compound; symmetry; method; remark; result; expt.
Sc₃MoN₄ (scandium molybdenum nitride); P2/c; HSE06; without scattering by spins; "lattice thermal conductivity κ_a at 300 K (Boltzmann transport, HSE06 hybrid functional) 11.15 W m-1 K-1; HSE06 phonon thermal conductivity in the b direction at 300 K from Boltzmann transport theory 7.94 W m-1 K-1; HSE06 κ_ph(300 K) along the crystallographic c axis from the Peierls–Boltzmann equation 12.74 W m-1 K-1; Tr(κ_L)/3 of the isotope-pure crystal at 300 K from the phonon Boltzmann equation with HSE06 10.83 W m-1 K-1; phonon thermal conductivity in the direction of highest conductivity at 300 K from HSE06 Boltzmann transport calculations 12.77 W m-1 K-1"; -
Cd2SnO4; Pbam; HSE06; -; "lattice thermal conductivity κ_a at 300 K (Boltzmann transport, HSE06 hybrid functional) 5.14 W m-1 K-1; HSE06 phonon thermal conductivity in the b direction at 300 K from Boltzmann transport theory 4.18 W m-1 K-1; HSE06 κ_ph(300 K) along the crystallographic c axis from the Peierls–Boltzmann equation 8.07 W m-1 K-1; phonon mean free path at 50% cumulative lattice thermal conductivity at 300 K (BTE, HSE06) 22.5 nm; Tr(κ_L)/3 of the isotope-pure crystal at 300 K from the phonon Boltzmann equation with HSE06 5.85 W m-1 K-1; relative weight of the four-phonon channel in the scattering of phonons that carry heat, from HSE06-based Boltzmann transport at 300 K 7.1 %"; -
CuZn₂V₂O₈ (copper zinc vanadium oxide); P-1; HSE06; without scattering by spins; "lattice thermal conductivity κ_a at 300 K (Boltzmann transport, HSE06 hybrid functional) 6.76 W m-1 K-1; HSE06 phonon thermal conductivity in the b direction at 300 K from Boltzmann transport theory 5.81 W m-1 K-1; HSE06 κ_ph(300 K) along the crystallographic c axis from the Peierls–Boltzmann equation 4.01 W m-1 K-1; Tr(κ_L)/3 of the isotope-pure crystal at 300 K from the phonon Boltzmann equation with HSE06 5.55 W m-1 K-1; phonon thermal conductivity in the direction of highest conductivity at 300 K from HSE06 Boltzmann transport calculations 7.13 W m-1 K-1"; -
orthorhombic ZnGeN2; Pna21; HSE06; -; "lattice thermal conductivity κ_a at 300 K (Boltzmann transport, HSE06 hybrid functional) 61.46 W m-1 K-1; HSE06 phonon thermal conductivity in the b direction at 300 K from Boltzmann transport theory 63.43 W m-1 K-1; HSE06 κ_ph(300 K) along the crystallographic c axis from the Peierls–Boltzmann equation 66.43 W m-1 K-1; phonon mean free path at 50% cumulative lattice thermal conductivity at 300 K (BTE, HSE06) 445.3 nm; Tr(κ_L)/3 of the isotope-pure crystal at 300 K from the phonon Boltzmann equation with HSE06 68.78 W m-1 K-1; relative weight of the four-phonon channel in the scattering of phonons that carry heat, from HSE06-based Boltzmann transport at 300 K 3.2 %"; -
CaSc₂O₄ (calcium scandium oxide); Pnma; HSE06; -; "lattice thermal conductivity κ_a at 300 K (Boltzmann transport, HSE06 hybrid functional) 4.74 W m-1 K-1; HSE06 phonon thermal conductivity in the b direction at 300 K from Boltzmann transport theory 10.93 W m-1 K-1; HSE06 κ_ph(300 K) along the crystallographic c axis from the Peierls–Boltzmann equation 4.61 W m-1 K-1; phonon mean free path at 50% cumulative lattice thermal conductivity at 300 K (BTE, HSE06) 19.0 nm; Tr(κ_L)/3 of the isotope-pure crystal at 300 K from the phonon Boltzmann equation with HSE06 6.79 W m-1 K-1; relative weight of the four-phonon channel in the scattering of phonons that carry heat, from HSE06-based Boltzmann transport at 300 K 9.4 %"; -
RuIn3; P42/mnm; HSE06; -; "lattice thermal conductivity κ_a at 300 K (Boltzmann transport, HSE06 hybrid functional) 4.53 W m-1 K-1; HSE06 phonon thermal conductivity in the b direction at 300 K from Boltzmann transport theory 4.53 W m-1 K-1; HSE06 κ_ph(300 K) along the crystallographic c axis from the Peierls–Boltzmann equation 3.79 W m-1 K-1; phonon mean free path at 50% cumulative lattice thermal conductivity at 300 K (BTE, HSE06) 54.6 nm; Tr(κ_L)/3 of the isotope-pure crystal at 300 K from the phonon Boltzmann equation with HSE06 4.30 W m-1 K-1; relative weight of the four-phonon channel in the scattering of phonons that carry heat, from HSE06-based Boltzmann transport at 300 K 4.7 %"; thermal conductivity = 2 W/(m K) (polycrystal, 290 K, steady state), thermal conductivity = 5.5 W/(m K) (300 K, less the electrons' part, lattice part)
RuSi₂ (ruthenium silicide); Cmce; HSE06; -; "lattice thermal conductivity κ_a at 300 K (Boltzmann transport, HSE06 hybrid functional) 23.77 W m-1 K-1; HSE06 phonon thermal conductivity in the b direction at 300 K from Boltzmann transport theory 22.07 W m-1 K-1; HSE06 κ_ph(300 K) along the crystallographic c axis from the Peierls–Boltzmann equation 20.95 W m-1 K-1; phonon mean free path at 50% cumulative lattice thermal conductivity at 300 K (BTE, HSE06) 71.7 nm; Tr(κ_L)/3 of the isotope-pure crystal at 300 K from the phonon Boltzmann equation with HSE06 23.48 W m-1 K-1; relative weight of the four-phonon channel in the scattering of phonons that carry heat, from HSE06-based Boltzmann transport at 300 K 1.5 %"; -
ordered Mg₀.₂Hg₀.₈Te; I-4m2; HSE06; k-mesh untested; "lattice thermal conductivity κ_a at 300 K (Boltzmann transport, HSE06 hybrid functional) 1.15 W m-1 K-1; HSE06 phonon thermal conductivity in the b direction at 300 K from Boltzmann transport theory 1.15 W m-1 K-1; HSE06 κ_ph(300 K) along the crystallographic c axis from the Peierls–Boltzmann equation 0.87 W m-1 K-1; Tr(κ_L)/3 of the isotope-pure crystal at 300 K from the phonon Boltzmann equation with HSE06 1.06 W m-1 K-1; phonon thermal conductivity in the direction of highest conductivity at 300 K from HSE06 Boltzmann transport calculations 1.15 W m-1 K-1"; -
Cu2ZnSnTe2Se2; C2; HSE06; -; "lattice thermal conductivity κ_a at 300 K (Boltzmann transport, HSE06 hybrid functional) 5.21 W m-1 K-1; HSE06 phonon thermal conductivity in the b direction at 300 K from Boltzmann transport theory 5.52 W m-1 K-1; HSE06 κ_ph(300 K) along the crystallographic c axis from the Peierls–Boltzmann equation 5.58 W m-1 K-1; phonon mean free path at 50% cumulative lattice thermal conductivity at 300 K (BTE, HSE06) 105.4 nm; Tr(κ_L)/3 of the isotope-pure crystal at 300 K from the phonon Boltzmann equation with HSE06 5.42 W m-1 K-1; relative weight of the four-phonon channel in the scattering of phonons that carry heat, from HSE06-based Boltzmann transport at 300 K 13.4 %"; -
ZnSb₂O₆; P4₂/mnm; HSE06; -; "lattice thermal conductivity κ_a at 300 K (Boltzmann transport, HSE06 hybrid functional) 19.68 W m-1 K-1; HSE06 phonon thermal conductivity in the b direction at 300 K from Boltzmann transport theory 19.68 W m-1 K-1; HSE06 κ_ph(300 K) along the crystallographic c axis from the Peierls–Boltzmann equation 19.98 W m-1 K-1; phonon mean free path at 50% cumulative lattice thermal conductivity at 300 K (BTE, HSE06) 69.2 nm; Tr(κ_L)/3 of the isotope-pure crystal at 300 K from the phonon Boltzmann equation with HSE06 20.31 W m-1 K-1; relative weight of the four-phonon channel in the scattering of phonons that carry heat, from HSE06-based Boltzmann transport at 300 K 5.9 %"; -
BaCuSiTe₃; Pc; HSE06; -; "lattice thermal conductivity κ_a at 300 K (Boltzmann transport, HSE06 hybrid functional) 0.31 W m-1 K-1; HSE06 phonon thermal conductivity in the b direction at 300 K from Boltzmann transport theory 0.28 W m-1 K-1; HSE06 κ_ph(300 K) along the crystallographic c axis from the Peierls–Boltzmann equation 0.27 W m-1 K-1; phonon mean free path at 50% cumulative lattice thermal conductivity at 300 K (BTE, HSE06) 12.8 nm; Tr(κ_L)/3 of the isotope-pure crystal at 300 K from the phonon Boltzmann equation with HSE06 0.29 W m-1 K-1; relative weight of the four-phonon channel in the scattering of phonons that carry heat, from HSE06-based Boltzmann transport at 300 K 20.0 %"; -
InRhF₆ (indium rhodium fluoride); R-3; HSE06; -; "lattice thermal conductivity κ_a at 300 K (Boltzmann transport, HSE06 hybrid functional) 6.92 W m-1 K-1; HSE06 phonon thermal conductivity in the b direction at 300 K from Boltzmann transport theory 6.92 W m-1 K-1; HSE06 κ_ph(300 K) along the crystallographic c axis from the Peierls–Boltzmann equation 10.72 W m-1 K-1; phonon mean free path at 50% cumulative lattice thermal conductivity at 300 K (BTE, HSE06) 31.1 nm; Tr(κ_L)/3 of the isotope-pure crystal at 300 K from the phonon Boltzmann equation with HSE06 8.19 W m-1 K-1; relative weight of the four-phonon channel in the scattering of phonons that carry heat, from HSE06-based Boltzmann transport at 300 K 11.2 %"; -